PBE+D3(BJ) predicts that Li2Nb4O11 in #12 (pressurized to 6 GPa) has a lattice parameter a of 14.92 Å, a cell length b of 3.720 Å, a lattice constant c of 8.918 Å, a density ρ of 4.518 g/cm^3, a mean distance to the closest neighbouring atom of 1.827 Å and a minimum distance from Nb to its nearest neighbors of 1.728 Å. GGA-PBEsol predicts that PbSn4Se5 in I4/mmm has an average volume per atom of 27 A^3/atom. PBE0 gives GeSi7 in #38 a theoretical smallest direct gap of 1.956 eV. MACE-MPA-0+D3(BJ) (machine-learned potential) predicts that GaAl2N3 in P3m1 (P3m1 order with 17% unlike pairs) has a ΔE_f of -1.2 eV per atom. GGA-PBE predicts that PbSrTi2O6 in P4mm (-1.5% uniaxial strain along [110]) has a lattice parameter a of 3.890 Å, a density ρ of 6.367 g/cm^3, a mean distance to the closest neighbouring atom of 2.028 Å, a minimum distance from Ti to its nearest neighbors of 1.789 Å and a maximum distance from Ti to its first-shell neighbors of 1.970 Å. GGA-PBEsol gives an atomically thin sheet of HfSeTe (lattice parameters set to WSeTe values) a density of states N(E) averaged over approximately E_F ± 0.2 eV of 0.945 states/eV per atom. r²SCAN gives L12 TiPd3 (remark: doubtful) a density of states N(E) averaged over approximately E_F ± 0.2 eV of 0.315 states/eV per atom. GGA-PBEsol predicts that Sr2HfPbO6 in #123 has a ΔE_f of -2.6 eV per atom. GW (G0W0@PBE) gives rock-salt NaBr in Fm-3m a theoretical electronic band gap of 6.6 eV. When it is measured, the band gap is 7.5 eV (rock-salt, approximate). GGA-PBEsol predicts that Zr3TiO8 in #121 has an average volume per atom of 11 A^3/atom. mBJ gives YLuTa2O8 in #3 a theoretical smallest direct gap of 5.609 eV. GGA-PBE gives an atomically thin sheet of TaSe2 a workfunction of 5.4 eV. GGA-PBEsol predicts that 2H-CuGaO2 in P63/mmc (+2% biaxial strain in the (0001) plane) (remark: without LO-TO splitting) has a highest-frequency Γ mode without LO–TO splitting of 740 cm-1. Measurements on unstrained CuGaO2 (rhombohedral delafossite, R-3m) find a highest zone-centre phonon of 729 cm⁻¹ (Raman spectroscopy). PBE+D3(BJ) predicts that MgZnO2 in #156 (+2% (0001) biaxial strain) has an average volume per atom of 12 A^3/atom. DFT-LDA gives K2NiF4-type Sr2ZrO4 (uniaxial strain ε = -0.8% along [001]) an average volume per atom of 15 A^3/atom. GGA-PBE predicts that MnGe3S2Se2 in #44 (biaxially strained by +3% in the (001) plane, cell otherwise fixed) has a mean distance to the closest neighbouring atom of 2.608 Å, a minimum distance from Mn to its nearest neighbors of 2.506 Å and a maximum distance from Mn to its first-shell neighbors of 2.852 Å. GFN1-xTB (tight binding) predicts that gamma-CuCl (uniaxial strain ε = +2% along [001]) (remark: without LO-TO splitting) has a highest-frequency Γ mode without LO–TO splitting of 221 cm-1. In the lab, unstrained CuCl (F-43m) shows a highest zone-centre phonon of 166 cm⁻¹ (4.2 K, inelastic neutron scattering). AM05 predicts that Heusler MnRh2Ge in Fm-3m has a density of states N(E) averaged over approximately E_F ± 0.2 eV of 0.520 states/eV per atom, a ⟨v_F⟩ of 3.726 10⁵ m/s, a spin polarization near the Fermi level of 4.26 % and a largest single-site spin moment (m_max) of 3.605 Bohr magnetons. GGA-PBE predicts that Lu5Cr2In2Al2 in #55 has a ΔE_f of -0.1 eV per atom. PET-MAD-S 1.6 (machine-learned potential) gives Si3As4 in I-43d a ΔE_f of 0.1 eV per atom. r²SCAN predicts that HfWSi in P3m1 has an average volume per atom of 18 A^3/atom. PBE+D3 gives BiSbSe3 in C2/m (remark: doubtful: it includes the strain energy of another functional's geometry) a ΔE_f of -0.3 eV per atom. GGA-PBEsol predicts that AgInV2O6 in P4/mmm (at 16 GPa) has an average volume per atom of 10 A^3/atom. GGA-PBE predicts that Al2NP in #115 (remark: without LO-TO splitting) has a highest-frequency Γ mode without LO–TO splitting of 508 cm-1. mBJ predicts that PbSi4C5 in #160 has an electron effective mass of 0.36 m0. GFN1-xTB (tight binding) gives ZrSe2 in #164 (remark: doubtful: it relaxed to a cell whose proportions differ from the given one's by over 8%) an energy relative to the P42/nmc phase of -12.51 meV atom⁻¹. DFT-LDA predicts that cubic ScN (+3.38% shear, axes [110] and [001]) (remark: without LO-TO splitting) has a highest-frequency Γ mode without LO–TO splitting of 323 cm-1. In experiments on ScN (Fm-3m), the highest zone-centre phonon is 340.7 cm⁻¹ (film, spectroscopic ellipsometry). HSE06@PBE gives CSiO4 in #109 (uniaxial strain ε = -1.2% along [110]) a theoretical smallest direct gap of 7.129 eV. GGA-PBEsol gives NaBiS2 in #166 (pressurized to 4.5 GPa) a theoretical smallest direct gap of 1.435 eV. Measurements on NaBiS2 (alloy, Fm-3m) find a band gap of 1.4 eV (nanostructure, optical absorption). DFT-LDA gives NiPdSi2 in #26 a density ρ of 7.092 g/cm^3, a mean distance to the closest neighbouring atom of 2.311 Å, a lattice parameter a of 3.366 Å, a cell length b of 5.794 Å, a lattice constant c of 5.314 Å and an average Ni-site bond length (10 nearest neighbors) of 2.497 Å. r²SCAN gives Al4NPAs2 in R3m (at 6 GPa) a lattice parameter a of 3.681 Å, a lattice constant c of 36.48 Å, a density ρ of 3.523 g/cm^3, a mean distance to the closest neighbouring atom of 2.183 Å, a minimum distance from As to its nearest neighbors of 2.329 Å and a maximum distance from As to its first-shell neighbors of 2.387 Å. rev-vdW-DF2 predicts that ZrSnS4 in #156 has a ΔE_f of -1.1 eV per atom.